DFT-PBE predicts that ordered K0.5Rb0.5LaSn2O6 (I4/mmm) has a volume per atom of 14.0 Å^3/atom.
MACE-MPA-0 (machine-learned potential) predicts that AlGaSe3 (Cc) has a volume per atom of 25.9 Å^3/atom.
MACE-MPA-0 (machine-learned potential) predicts that ordered Sc0.25Al0.75N (Pm-3m) has a volume per atom of 9.5 Å^3/atom.
PET-MAD-S 1.6+D3(BJ) (machine-learned potential) predicts that SnSSe (Cm) has a volume per atom of 24.5 Å^3/atom.
GFN1-xTB (tight binding) predicts that Sn2PbSi2Ge5 (C2) has a volume per atom of 26.4 Å^3/atom.
PET-OMat-S (machine-learned potential) gives ordered In0.25Ga0.25Al0.5Sb0.25As0.75 (Pm) a volume per atom of 26.6 Å^3/atom.
DFT-PBEsol predicts that Al6Ni (R-3m) has a volume per atom of 15.0 Å^3/atom.
In the lab, BaCoO3 (P-6m2) shows a volume of 13.11 Å³/atom (diffraction). DFT-r2SCAN gives 2H-BaCoO3 (P63/mmc) a volume per atom of 13.0 Å^3/atom.
When ZrCl4 (P2/c) is measured, the volume is 27.82 Å³/atom (diffraction). PBE+D3(BJ) gives ZrCl4 (P2/c) (remark: doubtful) a volume per atom of 27.6 Å^3/atom.
r2SCAN+rVV10 gives Co3Mo3Si2Sn2 (Pm) a volume per atom of 15.1 Å^3/atom.
PET-OMAD-S (machine-learned potential) gives NbSi2Ti (Cmmm) a volume per atom of 15.0 Å^3/atom.
MACE-MPA-0 (machine-learned potential) predicts that ordered PbS0.5Se0.5 (P4/mmm) has a volume per atom of 28.8 Å^3/atom.
MACE-MPA-0 (machine-learned potential) gives ordered TiSi0.5Ge0.5 (C2/m) a volume per atom of 15.3 Å^3/atom.
DFT-PBE gives ordered Sc0.75Al0.25N (Pm-3m) a volume per atom of 10.9 Å^3/atom.
SevenNet-l3i5 (machine-learned potential) gives Al2InO6Sc (P-3m1) a volume per atom of 10.9 Å^3/atom.
DFT-r2SCAN gives ordered Al0.5Ga0.5P (P-4m2) a volume per atom of 20.4 Å^3/atom.
DFT-PBEsol gives Mo3Ti2 (C2/m) a volume per atom of 15.4 Å^3/atom.
DFT-PBEsol predicts that KNaO3Te (P3) has a volume per atom of 17.3 Å^3/atom.
PET-MAD-S 1.6 (machine-learned potential) predicts that ordered In0.25Al0.75As0.25P0.25Sb0.5 (Pmm2) has a volume per atom of 26.7 Å^3/atom.
DFT-PBE gives ordered InSb0.75As0.25 (P-43m) a volume per atom of 34.8 Å^3/atom.
DFT-PBEsol predicts that Cd3HgZnTe5 (Cm) has a volume per atom of 32.9 Å^3/atom.
PET-OMAD-S (machine-learned potential) gives magnesium silicon nitride (R3m) a volume per atom of 10.9 Å^3/atom.
When NiSi (Pnma) is measured, the volume is 12.10 Å³/atom (diffraction). RPBE gives MnP-type nickel monosilicide a volume per atom of 12.5 Å^3/atom.
In the lab, ScF3 (Pm-3m) shows a volume of 16.15 Å³/atom (300 K, diffraction). DFT (LDA) predicts that rhombohedral scandium fluoride (R-3c) (remark: doubtful) has a volume per atom of 15.7 Å^3/atom.
SevenNet-l3i5 (machine-learned potential) predicts that AlLaNiSb (Pmn21) has a volume per atom of 22.5 Å^3/atom.
Measurements on CdI2 (P3m1) find a volume of 35.47 Å³/atom (diffraction). DFT (LDA) gives 4H-cadmium iodide a volume per atom of 34.2 Å^3/atom.
PET-MAD-S 1.6 (machine-learned potential) predicts that W2MoN3 (Cm) has a volume per atom of 10.1 Å^3/atom.
PET-OMat-S (machine-learned potential) gives GdInN2 (R-3m) a volume per atom of 14.3 Å^3/atom.
MACE-MPA-0 (machine-learned potential) gives PtNiGeSi (P4mm) a volume per atom of 14.1 Å^3/atom.
SevenNet-l3i5 (machine-learned potential) predicts that Mn3Sn (P63/mmc) has a volume per atom of 14.3 Å^3/atom.
PET-OMat-S (machine-learned potential) gives calcium diantimonide (P21/m) a volume per atom of 29.1 Å^3/atom.
PET-OMat-S (machine-learned potential) predicts that HfN3NbZr (I4mm) has a volume per atom of 11.7 Å^3/atom.